First-principles data

| crystal | space group | system | measured | method | remark | result |
|---|---|---|---|---|---|---|
| MoReS₄ | Pmmn | - | - | PBE+D3(BJ) | - | V/N 17.0 A^3/atom |
| luzonite-type As₄Ga₃In | - | Zn-for-Ga substitution, 1 out of 12 | - | WC | doubtful: it includes the strain energy of another functional's geometry | substitution energy E_sub 0.54 eV |
| (11-20)-oriented AlN₂Nb surface | R-3m | 4.3 Å thin film | - | r²SCAN | - | density of electronic states g(E) within roughly 0.2 eV on either side of the Fermi level 0.298 states/eV per atom |
| Ge₂SiSn | R3m | - | - | r²SCAN | - | density of electronic states g(E) within roughly 0.4 eV on either side of the Fermi level 0.042 states/eV per atom |
| Au₂CuSn₃ | R-3c | In-for-Au substitution, 25% In substitution | - | GGA-PBE | - | density of electronic states g(E) within roughly 0.4 eV on either side of the Fermi level 0.382 states/eV per atom |
| (110)-oriented MoNW surface | Imma | 5.9 Å thin film | - | GGA-PBEsol | - | average nearest-neighbor distance 1.996 Å; slab thickness d between the centres of the outermost atoms 4.870 Å; minimum atomic pair distance r_min 1.911 Å |
| hcp indium | - | substitutional Nb dopant, 1 out of 36 | - | r²SCAN | - | density of electronic states g(E) within roughly 0.4 eV on either side of the Fermi level 0.532 states/eV per atom |
| NbP | Imm2 | Se substituting for P (site 1 of 2), under +0.75% of biaxial strain in the (100) plane, 1 in 18 | - | LDA | doubtful: it includes the strain energy of another functional's geometry | substitution energy E_sub 0.51 eV |
| zinc-blende SiGe | F-43m | - | - | GGA-PBE | - | V/N 21.9 A^3/atom |
| gallium(II) sulfide | R-3m | Sn-for-Ga substitution, 1 out of 14 | GaS (3-layer polytype, R-3m): band gap 2.55 eV (film, room-temperature photoluminescence) | LDA | - | calculated widest DOS gap near the Fermi level EF 0.645 eV; calculated gap between the highest occupied and lowest unoccupied levels 0.000 eV |
| (110)-oriented B2 cobalt aluminide surface | Pm-3m | 8.0 Å thin film | - | r²SCAN | - | density of electronic states g(E) within roughly 0.2 eV on either side of the Fermi level 0.597 states/eV per atom |
| AlInN₂ | P3m1 | S-for-N substitution (next to 4 In), 25% S substitution | - | LDA | doubtful | net magnetic moment of the simulation cell (spin only) 0.162 Bohr magnetons; largest on-site spin moment 0.039 Bohr magnetons |
| RhNi | P-6m2 | - | - | SevenNet-0 (machine-learned potential) | - | V/N 12.7 A^3/atom |
| Ge₃Si | Cm | neutral Ge vacancy defect (site 1 of 9), 36-atom cell, Si-rich growth conditions | - | GGA-PBEsol | doubtful: it includes the strain energy of another functional's geometry | formation energy E_f 2.69 eV |
| (11-20)-oriented BrCdNZn surface | R3m | 3.5 Å thin film | - | SCAN | - | calculated Eg 0.52 eV |
| Ge₂S₂SeSn₂Te | Pm | - | - | rev-vdW-DF2 | doubtful: the gap is so narrow that the bands may be inverted | CBM effective mass 0.31 m_e |